First-principles data

BaZrSi2O7 in C2, on the lattice of SrZrSi2O7 by HSE06+BSE -> Eb (lowest direct exciton) 1.400 eV, optical gap (lowest bright exciton) 5.307 eV, 589 nm refractive index with excitonic contributions included 1.934
RbBH4 in F-43m, in the CsBH4 lattice by HSE06+BSE -> Eb (lowest direct exciton) 1.423 eV, optical gap (lowest bright exciton) 5.536 eV, 589 nm refractive index with excitonic contributions included 1.607
TiSiO4 in F-43m by HSE06+BSE -> Eb (lowest direct exciton) 2.287 eV, optical gap (lowest bright exciton) 4.099 eV, 589 nm refractive index with excitonic contributions included 1.689
COS in R3m, under 4.5 GPa by HSE06+BSE -> Eb (lowest direct exciton) 2.517 eV, optical gap (lowest bright exciton) 4.851 eV, 589 nm refractive index with excitonic contributions included 2.000; vs measured: COS (R3m): refractive index 1.574 (film, at 670 nm, 50 K, two-angle laser interferometry)
delafossite CuAlO2 in R-3m, -0.8% uniaxial strain along [11-20] by HSE06+BSE -> Eb (lowest direct exciton) 0.539 eV, optical gap (lowest bright exciton) 3.577 eV, 589 nm refractive index with excitonic contributions included 2.474
Al2O3 in R-3 by HSE06+BSE -> Eb (lowest direct exciton) 0.669 eV, optical gap (lowest bright exciton) 7.258 eV, 589 nm refractive index with excitonic contributions included 1.740; vs measured: Al2O3 (R-3c): exciton binding 0.13 eV (from a model of the critical points, by vacuum ultraviolet spectroscopy); Al2O3 (sapphire, R-3c): refractive index 1.768 (single crystal, at 587.6 nm)
ThSiO4 in I4_1/amd by HSE06+BSE (remark: doubtful) -> Eb (lowest direct exciton) 1.052 eV, optical gap (lowest bright exciton) 5.984 eV, 589 nm refractive index with excitonic contributions included 1.907; vs measured: refractive index 1.8 (thorite, at 589 nm, anisotropic crystal)
orthorhombic InVO4, applied [010]–[001] shear of +1.5% by G0W0+BSE -> Eb (lowest direct exciton) 1.109 eV, optical gap (lowest bright exciton) 4.455 eV, 589 nm refractive index with excitonic contributions included 2.020
SrSnV2O8 in P-3m1, (11-20) in-plane biaxial strain of -4.5%, no out-of-plane cell relaxation by HSE06+BSE -> Eb (lowest direct exciton) 1.716 eV, optical gap (lowest bright exciton) 3.951 eV, 589 nm refractive index with excitonic contributions included 1.978
Na3H2At in I4/mmm, +1% equibiaxial strain in (001) by HSE06+BSE -> Eb (lowest direct exciton) 0.634 eV, optical gap (lowest bright exciton) 3.803 eV, 589 nm refractive index with excitonic contributions included 2.252
Y2CN2O2 in P-3m1, -3% equibiaxial strain in (0001) by HSE06+BSE -> Eb (lowest direct exciton) 0.714 eV, 589 nm refractive index with excitonic contributions included 2.060
CsKPbF6 in P3m1 by HSE06+BSE -> Eb (lowest direct exciton) 2.803 eV, optical gap (lowest bright exciton) 3.366 eV, 589 nm refractive index with excitonic contributions included 1.648